Crystal, Space group, Method, Remark, Heat of formation [eV per atom], expt.
CuZn2As, Fm-3m, r2SCAN-L, -, 0.25, -
AlNi, P2_13, LDA, -, -0.68, "AlNi (CsCl type, Pm-3m): formation enthalpy -28.3 kcal/mol (298 K)"
MgZnCd2Te4, Amm2, GGA-PBEsol, -, -0.49, -
Mo3ZrTi4C4, R3m, vdW-DF-C09, doubtful: it includes the strain energy of another functional's geometry, -0.49, -
PtNb2S4Se2, P3m1, HSE06+D3(BJ), -, -0.89, -
Sc4N2O3, C2/m, MACE-MPA-0 (machine-learned potential), -, -2.74, -
MoRe2TaP4, P3m1, SCAN, -, -0.40, -
Zn3Au2Y, P6/mmm, LDA, -, -0.53, -
CoZr2, I4/mcm, TPSS, doubtful: it includes the strain energy of another functional's geometry, -0.25, formation enthalpy -79.3 kJ/mol (by direct synthesis calorimetry)
Sc2ZrTiCu8, I4/mmm, r²SCAN, -, -0.19, -
AuSr2N, R-3m, WC, -, -0.81, -
PdLaP, P6_3/mmc, HSE06, -, -1.54, -
AlTi2N, R3m, SevenNet-l3i5 (machine-learned potential), -, -1.19, -
CuTiZr, P4/mmm, r2SCAN-L, -, -0.09, -
InScN2, Pmn2_1, r²SCAN, -, -0.97, -
Zr2Cu4Se3S3, Cm, r²SCAN, -, -0.96, -
TiLa2BaO6, C2/m, r²SCAN, -, -3.36, -
Mg2Pb3S3Se2, R-3m, GGA-PBEsol, -, -0.84, -
V10InGa, C2/m, HSE06, -, -0.10, -
Al3Ni2Nb, P4/mmm, vdW-DF, -, -0.52, -
PtRhZr, P6_3/mmc, r²SCAN, -, -0.96, -
TaNb2MoC4, Pmm2, GGA-PBEsol, -, -0.47, -
InZn2Hf3, P4/mmm, PET-OMat-S (machine-learned potential), -, -0.17, -
Al2Ga2InAs5, R3m, PET-OMat-S (machine-learned potential), -, -0.35, -
Sn5Si3, Cm, WC, -, 0.12, -
ZnPd2Sc2, Immm, HSE06, doubtful: it includes the strain energy of another functional's geometry, -0.87, -
HfZr3Sb2, P1, HSE06, -, -0.72, -
BeCu2SnSeS3, P1, GGA-PBEsol, -, -0.51, -
In2AgNaS2Te2, C2, LDA, doubtful: it includes the strain energy of another functional's geometry, -0.50, -
AlMgZr2, Pmmm, GGA-PBEsol, -, -0.20, -
Ga2CoNi, P4/mmm, GGA-PBEsol, -, -0.36, -
Pb4Mg2TeSSe4, C2/m, PET-MAD-S 1.6 (machine-learned potential), -, -0.86, -